{"compound": "Zn2NCl", "space_group": "Pna21", "method": "HSE06", "calculated VBM–CBM gap [eV]": 3.52, "measured": "band gap = 3.21 eV"}
{"compound": "KSeO3", "space_group": "P321", "method": "diffusion Monte Carlo on cohesion (with LDA's fixed nodes, against r2SCAN)", "DMC correction to the cohesive energy [eV atom⁻¹]": -0.13}
{"compound": "MnReCl6", "space_group": "R3", "method": "r2SCAN", "magnetization μ_0M (r2SCAN) [T]": 0.12}
{"compound": "PbPtSe", "space_group": "Pca21", "method": "HSE06", "calculated VBM–CBM gap [eV]": 0.00}
{"compound": "BaWO4", "space_group": "I41/amd", "method": "r2SCAN", "crystal density [g/cm^3]": 5.53, "E_coh [eV atom⁻¹]": 6.39, "measured": "BaWO4 (tetragonal, I41/a): density = 6.4 g/cm³"}
{"compound": "ilmenite-type NaNbO3", "space_group": "R-3", "method": "r2SCANh", "enthalpy of formation [eV atom⁻¹]": -2.75, "measured": "NaNbO3 (rhombic, Pbcm): formation enthalpy = -1325 kJ/mol (298 K)"}
{"compound": "VO2", "space_group": "I4/m", "method": "r2SCAN+U", "enthalpy of formation [eV atom⁻¹]": -2.45, "measured": "VO2 (P21/c): formation enthalpy = -172 kcal/mol (298 K)"}
{"compound": "Ba3Tm2O6", "space_group": "R-3m", "method": "r2SCAN", "remark": "4f levels left out", "calculated VBM–CBM gap [eV]": 3.08}